Simulation summary

1. ordered Ge₀.₂₅Si₀.₇₅ [I4̄2d, no. 122], +1.5% uniaxial strain along [100]: Tersoff (force field) (remark: without LO-TO splitting) highest phonon wavenumber at q = 0 (without LO–TO splitting) 522 cm⁻¹ [lab value: Ge0.25Si0.75 (diamond-type random alloy, Fd-3m): highest zone-centre phonon = 502 cm⁻¹ (film, 300 K, Raman scattering)]
2. LiLaO₂ [R3̄m, no. 166]: r²SCAN (remark: without LO-TO splitting) highest phonon wavenumber at q = 0 (without LO–TO splitting) 782 cm⁻¹
3. stannite Cu2HgSnSe4 [I-42m]: r²SCAN (remark: without LO-TO splitting) highest phonon wavenumber at q = 0 (without LO–TO splitting) 229 cm⁻¹
4. SrCa₃Ag [Pm3̄m, no. 221]: BEEF-vdW (remark: without LO-TO splitting) highest phonon wavenumber at q = 0 (without LO–TO splitting) 194 cm⁻¹
5. ordered In₀.₂₅Ga₀.₇₅P₀.₂₅Sb₀.₅As₀.₂₅ [Pmm2, no. 25], -3% uniaxial strain along [001]: LDA (remark: without LO-TO splitting) highest phonon wavenumber at q = 0 (without LO–TO splitting) 317 cm⁻¹
6. Ca₄Cu₃AuGa₂ [Cm, no. 8], +2% biaxial strain in the (001) plane, other dimensions held: PET-MAD-S 1.6 (machine-learned potential) (remark: without LO-TO splitting) highest phonon wavenumber at q = 0 (without LO–TO splitting) 206 cm⁻¹
7. PtSeSO₈ [Cm, no. 8], +0.8% biaxial strain in the (010) plane: r2SCAN+D3(BJ) (remark: without LO-TO splitting) highest phonon wavenumber at q = 0 (without LO–TO splitting) 1343 cm⁻¹
8. BaAgZnIn [R3m, no. 160]: optB88-vdW (remark: without LO-TO splitting) highest phonon wavenumber at q = 0 (without LO–TO splitting) 168 cm⁻¹
9. WPt₂Cu [P4/mmm, no. 123], -1.5% biaxial strain in the (100) plane: r²SCAN (remark: without LO-TO splitting) highest phonon wavenumber at q = 0 (without LO–TO splitting) 228 cm⁻¹
10. CsCo₂P₂ [I4/mmm, no. 139], +1.6% uniaxial strain along [001]: r²SCAN (remark: without LO-TO splitting) highest phonon wavenumber at q = 0 (without LO–TO splitting) 391 cm⁻¹
11. Lu₂C₃N₆ [R3̄c, no. 167], on the lattice of Sc2C3N6: HSE06 (remark: without LO-TO splitting) highest phonon wavenumber at q = 0 (without LO–TO splitting) 2402 cm⁻¹ [lab value: unstrained Lu2C3N6 (R-3c): highest zone-centre phonon = 2080 cm⁻¹ (infrared)]
12. NaRb₂TeF [P4/mmm, no. 123]: GGA-PBEsol (remark: without LO-TO splitting) highest phonon wavenumber at q = 0 (without LO–TO splitting) 218 cm⁻¹
13. Cu₂ZnSnS₂Te₂ [Fmm2, no. 42], at 8 GPa: GGA-PBEsol (remark: without LO-TO splitting) highest phonon wavenumber at q = 0 (without LO–TO splitting) 342 cm⁻¹
14. ordered Sr₂Cd₀.₅Hg₀.₅PAs [Pm, no. 6]: MACE-MPA-0 (machine-learned potential) (remark: without LO-TO splitting) highest phonon wavenumber at q = 0 (without LO–TO splitting) 311 cm⁻¹
15. Cs2AlH5 [P4/mmm]: GGA-PBEsol (remark: without LO-TO splitting) highest phonon wavenumber at q = 0 (without LO–TO splitting) 1467 cm⁻¹
16. Ga₇P₂AsSb₄ [R3m, no. 160]: GGA-PBEsol (remark: without LO-TO splitting) highest phonon wavenumber at q = 0 (without LO–TO splitting) 344 cm⁻¹